Ca2ZnN2 [I4/mmm]; GGA-PBEsol; crystal density: 3.670 g/cm³; mean NN distance: 2.044 Å; unit-cell edge length a: 3.550 Å; c lattice constant: 12.46 Å; Ca-site bond length averaged over the 5 nearest neighbours: 2.490 Å; vs lab value: a = 3.583, c = 12.658 Å (powder X-ray diffraction)
Li2HfTa [Pmm2]; GGA-PBEsol; crystal density: 8.417 g/cm³; mean NN distance: 2.780 Å; unit-cell edge length a: 2.812 Å; b-axis length: 5.332 Å; c lattice constant: 4.912 Å; Hf-site bond length averaged over the 12 nearest neighbours: 2.983 Å
HfSiO [P4/nmm]; GGA-PBEsol; crystal density: 9.696 g/cm³; mean NN distance: 2.206 Å; unit-cell edge length a: 3.263 Å; c lattice constant: 7.159 Å; O-site bond length averaged over the 5 nearest neighbours: 2.336 Å
Ti6Ni16Ge7 [Fm-3m], under biaxial strain of +3.6% in the (110) plane; GGA-PBEsol; crystal density: 7.766 g/cm³; mean NN distance: 2.387 Å; smallest first-neighbour distance of titanium: 2.584 Å; longest Ti bond length in the first coordination shell: 3.474 Å; out-of-plane strain normal to (110): -3.043 %
B2 AgZn; GGA-PBEsol; crystal density: 9.495 g/cm³; mean NN distance: 2.700 Å; unit-cell edge length a: 3.118 Å; Ag-site bond length averaged over the 8 nearest neighbours: 2.700 Å; vs lab value: a = 3.16 Å (β', B2, medium-temperature phase)
Hf3SnO8 [Pm-3m]; r²SCAN; crystal density: 10.10 g/cm³; mean NN distance: 2.185 Å; unit-cell edge length a: 5.048 Å; Sn-site bond length averaged over the 8 nearest neighbours: 2.190 Å
LiAlHf2O6 [Pmm2]; GGA-PBE; crystal density: 6.253 g/cm³; mean NN distance: 1.976 Å; unit-cell edge length a: 3.457 Å; b-axis length: 9.291 Å; c lattice constant: 4.026 Å; Hf-site bond length averaged over the 5 nearest neighbours: 2.027 Å
Li2TaNbO6 [Fm-3m]; r²SCAN; crystal density: 5.238 g/cm³; mean NN distance: 2.128 Å; unit-cell edge length a: 7.865 Å; Li-site bond length averaged over the 12 nearest neighbours: 2.781 Å